Computed values

Formula	Symmetry	Case	Method	Remark	Volume [Å³ per atom]	experimental value
PtPd2NiSi4	Pm	-2% biaxial strain in the (010) plane	DFT (PBEsol)	-	13.8	-
Ge-III	-	-	DFT (PBEsol)	-	20.7	volume 20.45 Å³/atom (diffraction)
VHf3CN3	#38	-	DFT (PBE)	-	11.3	-
GaBNAs	#187	pressure: 2 GPa	PBEsol+D3(BJ)	doubtful: it relaxed to a cell whose proportions differ from the given one's by over 8%	15.0	-
Ti2Te3	P-31c	+1.6% uniaxial strain along [0001]	PET-OMat-S (machine-learned potential)	-	25.8	-
V2IrAu2C5	#44	-	DFT (PBE)	-	10.8	-
MoLiSO	#160	-	DFT (PBEsol)	-	11.8	-
Ga3InSe3S	#156	(0001) biaxial strain, ε = -0.8%	PET-MAD-S 1.6+D3(BJ) (machine-learned potential)	-	24.4	-
In2RuLi	#225	-	DFT (PBEsol)	-	16.6	volume 16.69 Å³/atom (diffraction)
B2 ZnTi	-	-	SevenNet-0 (machine-learned potential)	-	15.6	-
TaFePb2O6	#225	-	SevenNet-l3i5 (machine-learned potential)	-	13.2	-
MgCd2Se3	P63mc	-	SevenNet-l3i5 (machine-learned potential)	-	29.0	-
zinc-blende BP	#216	-	DFT (PBE)	-	11.8	volume 11.68 Å³/atom (diffraction)
NbSiC2	P3m1	-	PW91	-	12.4	-
Nb5C2N3	#166	(10-10) biaxial strain, ε = +0.5%	PET-MAD-S 1.6 (machine-learned potential)	-	11.2	-
TaWSSe3	P3m1	+0.75% biaxial strain in the (0001) plane	PBE+D3(BJ)	-	20.2	-